Simulation summary

Experiment gives ZrN (Fm-3m) at ambient pressure an electron–phonon coupling constant of 0.67. DFT (r2SCAN) gives rock-salt ZrN (Fm-3m) (at 5 GPa) an electron-phonon coupling constant λ of 0.813 and an electron mean free path at 300 K of 5.125 nm.

DFT (LDA) gives rock-salt strontium sulfide (Fm-3m) (ε_biax = +3.6% in the (001) plane, all other strains zero) a directionally averaged hole effective mass (harmonic mean) of 0.508 m_0, a strain energy per atom of 27.47 meV/atom and a half-trace of the in-plane stress tensor (compression negative) of 4.428 GPa.

Experimentally, Mo (Im-3m) has a resistivity of 5.2 μΩ cm (293 K). DFT-PBEsol predicts that molybdenum (remark: doubtful) has a resistivity ρ at 300 K of 5.3 micro-ohm cm.

DFT-PBEsol gives the scandium indium nitride Sc2InN3 (I4/mmm) (under biaxial strain of +0.75% in the (001) plane) (remark: doubtful) a directionally averaged hole effective mass (harmonic mean) of 0.373 m_0.

r²SCAN+rVV10 predicts that In2AlP2As (P3m1) has a calculated electronic band gap of 1.51 eV.

DFT (LDA) gives the scandium yttrium gallium nitride ScYGaN3 (P3m1) a heat of formation of -1.50 eV/atom.

DFT-PBEsol gives NiCuSn2 (P-3m1) (on the lattice of AuCuSn2) a ρ_0λ within the basal plane of 9.195 10⁻¹⁶ Ω m² and a product of resistivity and electron mean free path along the c direction of 13.81 10⁻¹⁶ Ω m².

AM05+U predicts that ordered Mg0.5Zn0.5O (P4/mmm) (applied [001]–[100] shear of +4.5%) (remark: doubtful) has a directionally averaged hole effective mass (harmonic mean) of 0.802 m_0.

DFT-PBEsol predicts that SrPd5 intermetallic (P6/mmm) has a calculated electronic band gap of 0.00 eV.

SevenNet-l3i5 (machine-learned potential) gives B20 PdAl an average volume per atom of 14.8 Å3/atom.

DFT-PBEsol gives GaAl2Sb2As (I-4m2) a shear sound speed (polycrystalline) of 2.670 km/s and a θ_D from the mean sound velocity of 295.2 K.

DFT-PBEsol predicts that ordered MgTe0.5Se0.5 (Cm) has a Te–neighbour distance averaged over the 4 closest atoms of 2.760 angstrom and a Se–neighbour distance averaged over the 4 closest atoms of 2.603 angstrom.

DFT-PBEsol gives α-nickel(II) sulfide a resistivity ρ at 300 K of 41.3 micro-ohm cm.

In the lab, SrC2 (I4/mmm) shows a highest zone-centre phonon of 1852 cm⁻¹ (Raman). DFT-PBEsol predicts that tetragonal SrC2 (I4/mmm) (remark: without LO-TO splitting) has a top zone-centre optical mode of 1875 cm-1.

DFT-PBE predicts that CaCdC2O6 (R-3) has an average volume per atom of 12.3 Å3/atom.

RPBE predicts that ordered AlAs0.5Sb0.5 (P-4m2) has a directionally averaged hole effective mass (harmonic mean) of 0.202 m_0.